Computed values

Experiment gives unstrained Ba3SnO (Pm-3m) a volume of 32.34 Å³/atom (diffraction). We ran MACE-MPA-0 (machine-learned potential) on antiperovskite Ba3SnO in Pm-3m (-3% uniaxial strain along [001]) and found that its volume is 32.7 Å³ per atom.

When Ga2BN3 in Imm2, #44 (at 5 GPa) is calculated with r²SCAN, the lowest optical phonon at the zone centre (negative if imaginary) is 184.4 cm⁻¹.

When C10H12O8 in P-1, #2 (at 2 GPa) is calculated with LDA (remark: doubtful), the electron effective mass is 5.03 electron masses.

We ran r²SCAN on ordered AlAs0.25Sb0.75 in Cm, #8 (same cell size and shape as Al4PSb3) and found that its mean distance to the nearest neighbour is 2.571 Å and its mean distance from the As site to its 4 nearest neighbours is 2.526 Å.

When Sr2HfTiSe6 in P4mm is calculated with PET-MAD-S 1.6 (machine-learned potential), the volume is 27.1 Å³ per atom.

When Mn2CrTe6 in C2/m, #12 is calculated with mBEEF, the density of states within about 0.2 eV of the Fermi level is 0.339 states/eV per atom, the spin polarisation near the Fermi level is 47.72 % and the largest spin moment on one atom is 3.556 μB.

When Zn2V3MnO8 in R-3m, #166 (-0.75% isotropic strain within the (0001) plane) is calculated with HSE06, the magnetic moment is 0.71 μB per atom.

When YFeNi4 in F-43m is calculated with r²SCAN, the density of states within about 0.2 eV of the Fermi level is 0.886 states/eV per atom, the spin polarisation near the Fermi level is -76.00 % and the largest spin moment on one atom is 3.307 μB.